{"compound": "InGaN₂", "space_group": "P4/mmm, tetragonal", "method": "GGA-PBEsol", "bulk modulus B [GPa]": 193}
{"compound": "SiC₂ (silicon dicarbide)", "space_group": "P3̄m1, trigonal", "system": "+0.5% biaxial strain in the (0001) plane", "method": "optB86b-vdW", "strain energy Es [meV atom⁻¹]": 0.777, "average of the two in-plane principal stresses (tension taken as positive) [GPa]": 2.753}
{"compound": "fcc nickel", "method": "EAM (force field)", "longitudinal sound velocity vl (polycrystalline) [km/s]": 5.671, "polycrystalline transverse sound velocity [km/s]": 2.989, "ΘD (elastic) [K]": 448.7, "lab value": "longitudinal speed of sound = 6.04 km/s (polycrystal, 295 K), transverse speed of sound = 3 km/s (approximate), Debye temperature = 450 K (fcc)"}
{"compound": "L12 Ni₃Fe", "method": "GGA-PBEsol", "mean atomic volume [Å^3/atom]": 10.6, "lab value": "volume = 11.14 Å³/atom (diffraction)"}